DFT results

Ge_Al in Al4 Fe2 Sc1 (I4/mmm) (site fraction 1/16) was studied in r2SCAN+rVV10, where its density of states within about 0.4 eV of the Fermi level equals 0.497 states/eV per atom, its spin polarisation near the Fermi level equals -14.98 %, its net spin moment of the cell equals 16.51 μB and its largest spin moment on one atom equals 2.335 μB.
Within r2SCAN, the (010) surface plane of Ag4 Au3 (Immm) (10.2 Å thick layer) is found to have a mean distance to the nearest neighbour of 2.873 Å, a distance between the film's outermost nuclei of 8.182 Å and a shortest distance between two atoms of 2.860 Å.
Hf4Cu11Ni (Cm) was studied in r2SCAN, where its density of states within about 0.4 eV of the Fermi level equals 0.453 states/eV per atom and its energy of mixing from HfNi3 and HfCu3 in the Pmmn structure equals -0.595 meV/atom.
Within PBEsol, neutral Va_Zn in Al2 Cu1 Y1 Zn1 (I4mm) (25-atom cell, μi = μi(pure element)) is found to have a formation energy of 1.53 eV.
Neutral Bi_Zr in Bi1 Pd6 Zr1 (P4/mmm) (32 atoms/cell) was studied in HISS, where its density of states within about 0.4 eV of the Fermi level equals 0.340 states/eV per atom.
Cl4 W1 (C2/m) was studied in r2SCAN+rVV10, where its lattice constant a equals 11.73 Å, its lattice constant b equals 6.435 Å and its lattice constant c equals 8.112 Å. In the lab, Cl4 W1 (C2/m) shows a = 11.782, b = 6.475, c = 8.062 Å (single crystal, single-crystal X-ray diffraction, on the paper's own axes).
The (11-20) surface plane of Be2 Hf1 (P6/mmm) (9.4 Å thick layer) was studied in r2SCAN, where its mean distance to the nearest neighbour equals 2.321 Å, its distance between the film's outermost nuclei equals 7.459 Å and its shortest distance between two atoms equals 2.157 Å.
Within r2SCAN, Al substituting for B (next to 2 N) in B5N2P2As (I-4m2) (1 in 25) is found to have a theoretical gap between filled and empty levels of 0.000 eV.
Within vdW-DF, neutral Cr_S (next to 2 Cr, 1 Ga and 1 Mn) in Cr3 Ga1 Mn2 S8 (R-3m) (28 atoms/cell) is found to have a net spin moment of the cell of 0.000 μB and a largest spin moment on one atom of 4.287 μB.
Within PET-MAD-S 1.6 (machine-learned potential), a neutral Cu vacancy in AgCu4Sn (F-43m) (24-atom cell, from the pure elements) is found to have a formation energy of 0.82 eV.
Within PET-OMat-S (machine-learned potential), the (100) surface plane of Cu4 Pt3 (I4/mmm) (6.8 Å thick layer) is found to have a surface energy of 1.74 J/m².
Neutral Va_O (site 1 of 5) in Ba4 Hf3 O12 Ti1 (Amm2) (40-atom cell, μi = μi(pure element)) was studied in HSE06 (remark: doubtful: it includes the strain energy of another functional's geometry), where its formation energy equals 6.99 eV.
Within r2SCAN, C5 O1 Zr6 (C2/m) is found to have a lattice constant a of 5.749 Å, a lattice constant b of 9.958 Å and a lattice constant c of 5.749 Å.
Within HSE06, the (10-10) surface plane of Ga1 N2 Sc1 (R-3m) (5.4 Å thick layer) is found to have an ionization energy of 3.96 eV.
Within r2SCAN, Cl_Se in Se1 Sn3 Te2 (P-3m1) (site fraction 1/4) is found to have a lattice constant a of 4.460 Å, a lattice constant c of 10.76 Å, a mean distance from the doped site to its 6 nearest neighbours of 3.120 Å and a change in volume per atom of 1.255 %.
Within r2SCAN, a (11-20) film of MgZn3Te4 (about 11 Å thick, with O for the outermost Te) is found to have an ionization energy of 5.42 eV.